{"compound": "Rb2PdHg2Cl8", "space_group": "C2/m", "method": "RS-DDH", "calculated largest energy gap near the Fermi level [eV]": 5.061, "calculated electronic gap between occupied and empty levels [eV]": 5.061}
{"compound": "Ag2BaF8", "space_group": "I422", "method": "HSE06", "calculated largest energy gap near the Fermi level [eV]": 3.995, "calculated electronic gap between occupied and empty levels [eV]": 3.995}
{"compound": "perovskite YGaO3", "space_group": "Pnma", "system": "Hf substituting for Y, 12.5% Hf", "method": "HSE06", "calculated largest energy gap near the Fermi level [eV]": 5.335, "calculated electronic gap between occupied and empty levels [eV]": 0.000}
{"compound": "Hf3Lu4O12", "space_group": "P-1", "system": "Se_O defect (site 6 of 6), 1/24 substitution", "method": "HSE06", "calculated largest energy gap near the Fermi level [eV]": 4.562, "calculated electronic gap between occupied and empty levels [eV]": 4.562}
{"compound": "HgZnS2", "space_group": "R3m", "system": "neutral S vacancy (next to 1 Hg and 3 Zn), 28-atom cell", "method": "HSE06", "calculated largest energy gap near the Fermi level [eV]": 1.857, "calculated electronic gap between occupied and empty levels [eV]": 1.857}
{"compound": "AlInS2", "space_group": "Ima2", "method": "PBEsol", "calculated largest energy gap near the Fermi level [eV]": 1.007, "calculated electronic gap between occupied and empty levels [eV]": 1.007}
{"compound": "ZnGaInO4", "space_group": "Cmcm", "system": "H_O defect (3-fold site), 12.5% H doping", "method": "MVS", "calculated largest energy gap near the Fermi level [eV]": 2.388, "calculated electronic gap between occupied and empty levels [eV]": 0.000, "observed": "undoped ZnGaInO4 (R-3m): band gap = 3.5 eV (single crystal)"}
{"compound": "Mg3Nb6O11", "space_group": "P-3m1", "method": "TASK", "calculated largest energy gap near the Fermi level [eV]": 0.838, "calculated electronic gap between occupied and empty levels [eV]": 0.838}
{"compound": "In2Al3PAs4", "space_group": "P1", "system": "Te substituting for P, 1 in 4", "method": "HSE06", "calculated largest energy gap near the Fermi level [eV]": 1.640, "calculated electronic gap between occupied and empty levels [eV]": 0.000}
{"compound": "PtN2", "space_group": "Pa-3", "system": "Ni_Pt defect, 1/16 substitution", "method": "HSE06", "calculated largest energy gap near the Fermi level [eV]": 1.190, "calculated electronic gap between occupied and empty levels [eV]": 1.190}
{"compound": "BiMgRb", "space_group": "P4/nmm", "method": "r2SCAN0", "calculated largest energy gap near the Fermi level [eV]": 1.733, "calculated electronic gap between occupied and empty levels [eV]": 1.733}
{"compound": "PbTiSr2O6", "space_group": "P21/c", "system": "V_O× defect (site 3 of 3), supercell of 40 atoms", "method": "HSE06", "calculated largest energy gap near the Fermi level [eV]": 2.544, "calculated electronic gap between occupied and empty levels [eV]": 2.544}
{"compound": "Cd2CaCs2O4", "space_group": "C2/m", "method": "DD-PBE0", "calculated largest energy gap near the Fermi level [eV]": 3.579, "calculated electronic gap between occupied and empty levels [eV]": 3.579}
{"compound": "InCuTe2", "space_group": "Pmn21", "method": "HSE06", "calculated largest energy gap near the Fermi level [eV]": 0.307, "calculated electronic gap between occupied and empty levels [eV]": 0.307, "observed": "InCuTe2 (I-42d): band gap = 0.95 eV"}
{"compound": "elpasolite BiNaCs2F6", "space_group": "Fm-3m", "system": "H_i× defect, supercell of 30 atoms", "method": "HSEsol", "calculated largest energy gap near the Fermi level [eV]": 3.628, "calculated electronic gap between occupied and empty levels [eV]": 1.732, "total magnetic moment per cell [μ_B]": 1, "maximum site-projected spin moment [μ_B]": 0.415}
{"compound": "RuCs2Cl2Br4", "space_group": "I4/mmm", "system": "V_Cl× defect, supercell of 36 atoms", "method": "LDA", "remark": "doubtful: the moment doesn't fit the electron count, so bands are partly filled on this k-mesh", "calculated largest energy gap near the Fermi level [eV]": 0.265, "calculated electronic gap between occupied and empty levels [eV]": 0.000}